Computed values

crystal; symmetry; case; experiment; functional; remark; result
brookite (titanium(IV) oxide); -; -3% strain applied along the [001] axis; unstrained TiO2 (brookite, Pbca): band gap 3.1 eV; HSE06; -; theoretical E_g (direct) 3.751 eV
Rb4Br3Cl; Im-3m; -; -; MACE-MPA-0 (machine-learned potential); without LO-TO splitting; highest Γ-point phonon frequency 91 cm-1
C; Fd-3m; -1.5% biaxial strain in the (001) plane; unstrained C (diamond, Fd-3m): static permittivity 5.6 (293 K); GGA-PBEsol; -; static dielectric constant 6
CsAg3O2; P-3m1; under biaxial strain of -0.8% in the (0001) plane; -; GGA-PBE; -; "a-axis lattice constant 5.755 Å; lattice parameter c 5.745 Å; ρ_calc 4.923 g/cm^3; mean distance to the closest neighbouring atom 2.358 Å; shortest Cs–neighbor distance in the first coordination shell 3.688 Å; d_max from Cs to its first coordination shell 4.066 Å"
rock-salt scandium(III) nitride; Fm-3m; -; Debye temperature 721 K; GGA-PBEsol; -; "longitudinal acoustic velocity (polycrystalline average) 9.958 km s⁻¹; transverse acoustic velocity v_T in polycrystalline form 6.152 km s⁻¹; Debye characteristic temperature from elastic data 903.3 K"
AlBN2; P3m1; under biaxial strain of -2.4% in the (0001) plane; -; GW (G₀W₀@PBEsol); -; theoretical E_g 5.2 eV
Co2Ni3CuAl6; Cm; -1.5% strain applied along the [001] axis; -; GGA-PBE; -; "d_max from Cu to its first coordination shell 2.942 Å; mean lateral strain ε_lat 0.438 %"
AgAuSn8; C222; on the lattice of NiAuSn8; -; GGA-PBE; -; theoretical E_g 0.0 eV
MgZn5O6; Cm; -; -; GGA-PBEsol; -; "shortest Zn–neighbor distance in the first coordination shell 1.969 Å; d_max from Zn to its first coordination shell 1.989 Å"
Li4In2GaBi; R-3m; -; -; MACE-MPA-0 (machine-learned potential); -; formation energy -0.3 eV atom⁻¹
ZnSnO2; P4mm; -; -; PBE+D3(BJ); doubtful; directionally averaged hole effective mass (harmonic mean) 1.020 m₀
vulcanite CuTe; Pmmn; -; formation enthalpy -23.19 kJ/mol (powder, 298 K, high-speed emf); PBE+D3(BJ); -; formation energy 0.0 eV atom⁻¹
CoRh; Cmcm; -; -; GGA-PBEsol; not the ground state; theoretical E_g 0.0 eV
HfCoPt2Si4; Pm; -; -; PET-OMat-S (machine-learned potential); -; formation energy -0.5 eV atom⁻¹
Ga3AlP3As; R3m; -; -; GGA-PBEsol; -; theoretical E_g (direct) 1.294 eV
TiCrN2; P3m1; -0.75% uniaxial strain along [0001]; -; GGA-PBE; -; "N(E) within ~0.2 eV of E_F 0.674 states/eV per atom; Fermi-surface average of v_F 3.352 10⁵ m/s; spin polarisation of the electronic states near the Fermi level -18.97 %; maximum spin magnetic moment on a single atom 2.100 Bohr magnetons; strain energy E_s 0.179 meV per atom; stress along the uniaxial loading direction (positive for tension) -0.661 GPa"